Calculated properties

tetragonal Ba2RuSnO6 [P4/mmm, No. 123], uniaxial strain ∥ [100]: -1% by DFT (PBE) → cell volume per atom 13.9 Å^3/atom
monoclinic Ge2OF2 [C2/m, No. 12], -0.5% (001) biaxial strain by r2SCAN+rVV10 → cell volume per atom 15.4 Å^3/atom
orthorhombic IrNiGeSi [Pmc2_1, No. 26] by DFT (LDA) → cell volume per atom 13.5 Å^3/atom
tetragonal TiWRu2 [P4/mmm, No. 123] by DFT (PBE) → cell volume per atom 14.7 Å^3/atom
rhombohedral TiSnSi8C10 [R3m, No. 160] by PET-MAD-S 1.6 (machine-learned potential) → cell volume per atom 11.2 Å^3/atom
orthorhombic YNbCoAu [Amm2, No. 38] by DFT (PBEsol) → cell volume per atom 18.2 Å^3/atom
hexagonal NaZn2 [P6/mmm, No. 191], pressure: 4 GPa by SevenNet-0 (machine-learned potential) → cell volume per atom 17.6 Å^3/atom
Y2Sn2O5Se2 [I4/mmm], at 4 GPa by PET-OMat-S+D3(BJ) (machine-learned potential) → cell volume per atom 16.5 Å^3/atom
Fe2CoNi [Pmmm], +1% biaxial strain in the (001) plane by DFT (LDA) → cell volume per atom 10.2 Å^3/atom
monoclinic PtPdNi2Si4 [Pm, No. 6] by PET-OMat-S (machine-learned potential) → cell volume per atom 13.7 Å^3/atom
rhombohedral LiScF4 (lithium scandium tetrafluoride) [R-3m, No. 166], pressure: 2.5 GPa by DFT (PBE) → cell volume per atom 11.0 Å^3/atom
cubic CsPbCl3 [Pm-3m] by DFT (PBEsol) → cell volume per atom 35.5 Å^3/atom [observed: volume = 35.22 Å³/atom (diffraction)]
cubic Mg7Ta [Fm-3m, No. 225] by DFT (PBE) → cell volume per atom 21.1 Å^3/atom
Hf2W2AlC3 [P-3m1], +3% biaxial strain in the (0001) plane by SevenNet-l3i5 (machine-learned potential) → cell volume per atom 13.9 Å^3/atom
tetragonal Fe3Co2 [I4/mmm, No. 139], +0.75% (001) biaxial strain by MEAM (force field) → cell volume per atom 11.7 Å^3/atom
rhombohedral TaTiSi2 [R-3m, No. 166] by DFT (LDA) → cell volume per atom 15.9 Å^3/atom
Sn3Si5Ge8 [Cm], Cm order with 50% unlike pairs by DFT (PBE) → cell volume per atom 24.7 Å^3/atom
HgS [P63mc], started as P63mc (form 1) by DFT (LDA) → cell volume per atom 24.2 Å^3/atom [observed: HgS (F-43m): volume = 25.05 Å³/atom (diffraction)]
Ga3Al5N8 [Cm] by DFT (PBEsol) → cell volume per atom 10.8 Å^3/atom
MnCoPdNi [Pmmm], -1% biaxial strain in the (001) plane by MACE-MPA-0 (machine-learned potential) → cell volume per atom 12.7 Å^3/atom
monoclinic In2GaAlN4 [Cm, No. 8] by PET-OMAD-S (machine-learned potential) → cell volume per atom 13.1 Å^3/atom
monoclinic MgMnS2 [Cm, No. 8] by DFT (PBE) (remark: not the ground state) → cell volume per atom 18.0 Å^3/atom
monoclinic Ta3SbO10 [Pm, No. 6] by MACE-MPA-0 (machine-learned potential) → cell volume per atom 17.1 Å^3/atom
A15 Nb3Ga by PET-OMat-S (machine-learned potential) → cell volume per atom 17.5 Å^3/atom [observed: volume = 17.21 Å³/atom (diffraction)]
rhombohedral Fe2PBr [R-3m, No. 166], pressure: 9 GPa by DFT (PBEsol) → cell volume per atom 13.5 Å^3/atom
rhombohedral Cd6HgTe7 [R3m, No. 160], uniaxial strain ∥ [0001]: +3% by PET-OMat-S (machine-learned potential) → cell volume per atom 37.0 Å^3/atom
trigonal TiZrS4 [P-3m1, No. 164] by r2SCAN+D3(BJ) → cell volume per atom 20.9 Å^3/atom
hexagonal Ti3Nb2Al3 [P6_3/mcm, No. 193], +1.5% (10-10) biaxial strain by DFT (PBEsol) → cell volume per atom 17.2 Å^3/atom
tetragonal YNbO4 (yttrium niobate) [P-4m2, No. 115], pressure: 6 GPa by DFT (LDA) → cell volume per atom 10.6 Å^3/atom [observed: YNbO4 (C2/c) at ambient pressure: volume = 12.22 Å³/atom (diffraction)]
murashkoite (iron monophosphide), +1.5% (001) biaxial strain by DFT (PBEsol) → cell volume per atom 11.2 Å^3/atom [observed: unstrained FeP (Pnma): volume = 11.80 Å³/atom (diffraction)]
orthorhombic Al4P3As [Amm2, No. 38] by DFT (PBE) → cell volume per atom 21.6 Å^3/atom
Ag2CuAl2 [Immm], +0.5% biaxial strain in the (001) plane by DFT (PBE) → cell volume per atom 16.0 Å^3/atom